Simulation summary

* Nb3 O15 Sb5 (Pnc2, no. 30): G0W0 from r2SCAN computed band gap by G0W0 3.34 eV
* Mg1 S1 (F-43m, no. 216): G0W0 from r2SCAN computed band gap by G0W0 5.61 eV
* Ag1 Ba2 O4 Sc1 (P4/mmm, no. 123): G0W0 from r2SCAN computed band gap by G0W0 3.38 eV
* As2 Se2 Te1 (C2/m, no. 12): G0W0 from r2SCAN computed band gap by G0W0 0.76 eV; vs experimental value: As2 Se2 Te1 (amorphous): optical gap 1.0 eV (298 K, glass; edge at 15% transmission, 0.178 cm thick (absorption about 8 cm-1), optical transmission)
* Hf3 Li4 S8 (R-3m, no. 166): G0W0 from r2SCAN computed band gap by G0W0 1.95 eV
* Br1 C2 La1 O6 (C2/c, no. 15): G0W0 from r2SCAN computed band gap by G0W0 6.29 eV
* Ca8 Ge5 O28 Si3 Zn4 (P1, no. 1): G0W0 from r2SCAN computed band gap by G0W0 6.40 eV
* Cd1 Mg2 S3 (Fdd2, no. 43): G0W0 from r2SCAN computed band gap by G0W0 4.30 eV
* Bi3 In1 O16 Ta4 (P2, no. 3), against: CdTe: G0W0 from r2SCAN computed band gap by G0W0 4.44 eV
* Hg2 I6 Pb1 (C2/m, no. 12): G0W0 from r2SCAN computed band gap by G0W0 2.70 eV
* Nd3 O7 Sb1 (Cmcm, no. 63): G0W0 from r2SCAN (remark: 4f levels left out) computed band gap by G0W0 5.15 eV
* Mg2 P2 Se6 (R-3, no. 148): G0W0 from r2SCAN computed band gap by G0W0 3.61 eV
* Be1 Cd4 Te5 (I-4, no. 82): G0W0 from r2SCAN computed band gap by G0W0 2.19 eV
* Ba1 K2 O7 Ta2 (I4/mmm, no. 139): G0W0 from r2SCAN computed band gap by G0W0 4.07 eV
* Bi1 Sb1 Te3 (R3m, no. 160): G0W0 from r2SCAN computed band gap by G0W0 0.66 eV
* Ba1 O6 Te2 (Cmcm, no. 63): G0W0 from r2SCAN computed band gap by G0W0 4.10 eV
* Bi1 O4 Sc1 (P2/c, no. 13), atoms: as cut: G0W0 from r2SCAN computed band gap by G0W0 2.70 eV
* BaSm2O4 (Pnma): G0W0 from r2SCAN (remark: 4f levels left out) computed band gap by G0W0 5.20 eV
* Be2 Se3 Zn1 (Fdd2, no. 43): G0W0 from r2SCAN computed band gap by G0W0 4.15 eV
* beta-Sr2SiO4, atoms: as cut: G0W0 from r2SCAN computed band gap by G0W0 7.59 eV
* As2 Se6 Sn1 Tl2 (P-3, no. 147): G0W0 from r2SCAN computed band gap by G0W0 1.13 eV; vs experimental value: band gap 1.08 eV (powder, diffuse reflectance)
* MgAl2O4 spinel (Fd-3m): G0W0 from r2SCAN computed band gap by G0W0 8.83 eV
* MgTe (F-43m), atoms: as cut: G0W0 from r2SCAN computed band gap by G0W0 4.18 eV; vs experimental value: band gap 3.67 eV (2 K)
* As2 Ge2 Te5 (P-3m1, no. 164): G0W0 from r2SCAN computed band gap by G0W0 0.42 eV
* Cd1 Cs1 Sm1 Te3 (Cmcm, no. 63): G0W0 from r2SCAN (remark: 4f levels left out) computed band gap by G0W0 2.85 eV
* NaAsF6 (Fm-3m): G0W0 from r2SCAN computed band gap by G0W0 11.75 eV
* Ge1 In1 Te3 (R-3, no. 148): G0W0 from r2SCAN computed band gap by G0W0 1.08 eV
* ordered ZnTe0.25S0.75 (P-43m, no. 215): G0W0 from r2SCAN computed band gap by G0W0 2.64 eV
* Ba3 Cl2 In2 O5 (I4/mmm, no. 139), atoms: as cut, against: CdTe: G0W0 from r2SCAN computed band gap by G0W0 3.51 eV
* Bi1 O2 (C2/c, no. 15), against: InP: G0W0 from r2SCAN computed band gap by G0W0 2.15 eV; vs experimental value: optical gap 2.0 eV (at an unstated temperature)
* O7 Te3 Tl2 (P-1, no. 2): G0W0 from r2SCAN computed band gap by G0W0 4.36 eV
* S1 Si1 Te1 (P2_1/c, no. 14): G0W0 from r2SCAN computed band gap by G0W0 2.70 eV